Simulation summary

rhombohedral SnCdSeTe (R3m)
functional: PBEsol
remark: doubtful
DOS near E_F (about ±0.2 eV): 0.153 states/eV per atom

hexagonal close-packed Lu
functional: PBEsol
volume: 27.5 Å³/atom
experiment: volume = 29.69 Å³/atom (diffraction)

rhombohedral Cs2LiLuCl6 (R-3m), +1.2% [11-20] uniaxial strain
functional: HSE06@PBE
calculated smallest direct gap: 6.805 eV

Mo2SSe3, sheet
functional: r2SCAN
unit-cell parameter a: 3.284 Å
b: 5.686 Å
average nearest-neighbour interatomic distance: 2.468 Å
thickness t measured between outermost atomic centres: 3.364 Å
smallest first-neighbour distance of selenium: 2.525 Å
maximum distance from Se to its first-shell neighbors: 2.541 Å

hexagonal Ru4GeSn (P-6m2)
functional: MACE-MPA-0 (machine-learned potential)
volume: 15.0 Å³/atom

rhombohedral SnSi5C6 (R3), -2.25% [1-100] uniaxial strain
functional: PBEsol0
calculated smallest direct gap: 3.959 eV

Cu7Zn (P2/m)
functional: SevenNet-0 (machine-learned potential)
volume: 12.1 Å³/atom

TiZr2S6, two-dimensional crystal, in-plane uniaxial ε = +2.4%, ⊥ shortest lattice translation
functional: PBE
E_vac − E_CBM: 5.55 eV

cubic PtPdSi (F-43m), ε_biax = +1.5% in the (001) plane
functional: PBEsol
remark: doubtful
strain-induced change in total energy: 2.470 meV atom⁻¹

Sn2Si3C4Ge (R3m)
functional: rev-vdW-DF2
volume: 14.8 Å³/atom

W2MoCrC4 (Pmm2)
functional: MACE-MPA-0 (machine-learned potential)
incompressibility: 383 GPa

monoclinic Pb2MgMoO6 (C2/m)
functional: LAK
remark: doubtful: it includes the strain energy of another functional's geometry
ΔE relative to I4/m: -0.010 meV atom⁻¹